Simulation summary

hexagonal ThRu3Si2 (thorium ruthenium silicide) (space group P6/mmm, #191) was studied in PET-MAD-S 1.6 (machine-learned potential), where its atomic volume equals 16.3 A^3/atom.
Within MACE-MPA-0 (machine-learned potential), L12 TiAl3 (space group Pm-3m) is found to have an atomic volume of 15.5 A^3/atom.
monoclinic SnSi4 (tin silicide) (space group Cm, #8) (-1.2% (001) biaxial strain) was studied in GFN1-xTB (tight binding), where its atomic volume equals 23.3 A^3/atom.
rhombohedral MgZnO2 (magnesium zinc oxide) (space group R-3m, #166) (+1.5% [0001] uniaxial strain) was studied in optB88-vdW, where its atomic volume equals 9.9 A^3/atom.
Within SCAN, c-BP is found to have an atomic volume of 11.6 A^3/atom. In the lab, it shows a volume of 11.68 Å³/atom (diffraction).
Within PET-OMAD-S (machine-learned potential), monoclinic Ga3Al3As2Sb4 (space group Cm, #8) is found to have an atomic volume of 26.8 A^3/atom.
KH3F4 (space group R-3c) (+1.5% uniaxial strain along [1-100]) was studied in DFT-LDA (remark: doubtful: it relaxed to a cell whose proportions differ from the given one's by over 8%), where its atomic volume equals 10.2 A^3/atom. Experimentally, unstrained KH3F4 (R-3c) has a volume of 11.86 Å³/atom (diffraction).
Within CHGNet 0.3.0 (machine-learned potential), hexagonal HfC (hafnium carbide) (space group P63/mmc, #194) is found to have an atomic volume of 13.2 A^3/atom.
Within PET-OMat-S (machine-learned potential), monoclinic intermetallic FeAu2Cu (space group C2/m, #12) (at a pressure of 3 GPa) is found to have an atomic volume of 15.0 A^3/atom.
Within DFT (PBEsol), trigonal Ga3NP2 (space group P3m1, #156) is found to have an atomic volume of 17.1 A^3/atom.
Within PET-OMat-S+D3(BJ) (machine-learned potential), wurtzite GaAs (-1.2% (0001) biaxial strain) is found to have an atomic volume of 22.5 A^3/atom. When unstrained GaAs (F-43m) is measured, the volume is 22.59 Å³/atom (diffraction).
trigonal GaAlP2 (gallium aluminum phosphide) (space group P3m1, #156) was studied in DFT (PBEsol), where its atomic volume equals 20.3 A^3/atom.
tetragonal KN3 (potassium nitride) (space group P4/mmm, #123) was studied in PET-OMAD-S (machine-learned potential), where its atomic volume equals 17.0 A^3/atom. As measured, KN3 (I4/mcm) has a volume of 16.62 Å³/atom (diffraction).
Within optB88-vdW, Hf2InC MAX phase (space group P63/mmc, #194) is found to have an atomic volume of 17.6 A^3/atom.
rhombohedral intermetallic Y3Pd4 (space group R-3, #148) (+1.5% [0001] uniaxial strain) was studied in PET-MAD-S 1.6 (machine-learned potential), where its atomic volume equals 20.8 A^3/atom.
Within DFT (r2SCAN), tetragonal ReMoO6 (rhenium molybdenum oxide) (space group P4/mmm, #123) (at a pressure of 2.5 GPa) is found to have an atomic volume of 13.4 A^3/atom.
Within PBE+U, triclinic Rb2LaV2O7 (rubidium lanthanum vanadium oxide) (space group P-1, #2) is found to have an atomic volume of 14.4 A^3/atom.
Within SevenNet-l3i5 (machine-learned potential), tetragonal La2ScAlO6 (lanthanum scandium aluminum oxide) (space group P4/mmm, #123) is found to have an atomic volume of 12.2 A^3/atom.
Within DFT (PBEsol), KLaIrO4 (space group I4mm) (-0.75% biaxial strain in the (110) plane) is found to have an atomic volume of 13.5 A^3/atom.
rhombohedral Au2O3Br (space group R-3m, #166) was studied in WC, where its atomic volume equals 16.4 A^3/atom.
Within DFT-LDA, trigonal MgZnTe2 (magnesium zinc telluride) (space group P3m1, #156) (+2% (0001) biaxial strain) is found to have an atomic volume of 30.9 A^3/atom.
Within DFT (r2SCAN), tetragonal GaAlO3 (gallium aluminum oxide) (space group I4/mcm, #140) is found to have an atomic volume of 9.4 A^3/atom.
tetragonal CaPb2Zr3O9 (calcium lead zirconium oxide) (space group P4mm, #99) was studied in PET-MAD-S 1.6 (machine-learned potential), where its atomic volume equals 14.5 A^3/atom.
Within rev-vdW-DF2, TiPtS2Se2 (space group C2/m) is found to have an atomic volume of 21.1 A^3/atom.